Computed values

* La12AuTa3O28 (space group P2/m), (011) surface: r²SCAN surface energy 0.98 J/m2
* brannerite-type zinc metavanadate (space group C2/m, #12): r²SCAN+U+rVV10 volume 10.8 Å³/atom [observed: ZnV2O6 (C2): volume = 11.07 Å³/atom (diffraction)]
* Ga$_2$Be$_4$Th$_5$Ge$_2$Si$_3$ (space group Cmcm, #63): r²SCAN shear modulus 60 GPa, Young's modulus 151 GPa
* Zr$_2$Hf$_4$Rb$_2$C$_3$O$_6$ (space group P2$_1$/c, #14): r²SCAN magnetic moment 0.00 μB/atom